Simulation summary

GGA-PBE gives ZrAl₂CaO₆ [R32] (at 4.5 GPa) a calculated lowest direct bandgap of 3.790 eV. GLLB-SC gives ordered Ge₀.₁₂₅Si₀.₈₇₅C [P3m1] ([11̄00], [0001] shear strain component = +0.75%) a calculated lowest direct bandgap of 4.578 eV. HSE06@PBE predicts that Be₂KBO₃F₂ [R32] (-0.8% uniaxial deformation along [112̄0]) has a calculated lowest direct bandgap of 8.001 eV. When unstrained Be2KBO3F2 (R32) is measured, the optical gap is 8.43 eV (UV absorption edge). r²SCAN gives Mg₂BaSb₂ [P3̄m1] a calculated lowest direct bandgap of 1.950 eV. HSEsol gives Pb3Cd2S3Se2 [R3m] a calculated lowest direct bandgap of 1.108 eV. r²SCAN gives SnTiBa₂O₆ [P4/mmm] (-1% (001) biaxial strain) a calculated lowest direct bandgap of 2.515 eV. HSE06 gives cubic perovskite PbSnO3 [Pm-3m] (at 9 GPa) a calculated lowest direct bandgap of 4.685 eV. As measured, PbSnO3 (Fd-3m) at ambient pressure has a band gap of 2.8 eV (powder, UV-vis diffuse reflectance). rSCAN predicts that PtKCsF₆ [F4̄3m] has a calculated lowest direct bandgap of 3.224 eV. HSE06@PBE predicts that MgSn₃O₄ [P4mm] has a calculated lowest direct bandgap of 1.756 eV. GGA-PBEsol gives Zr3HfO8 [P-4m2] (+3% biaxial strain in the (110) plane) a calculated lowest direct bandgap of 3.986 eV. PBE0@PBE gives a sheet of WSTe (both in-plane lattice constants changed by +0.5%) a calculated lowest direct bandgap of 2.586 eV. HSE06 gives HfSnS2Se2 [P3m1] a calculated lowest direct bandgap of 2.153 eV.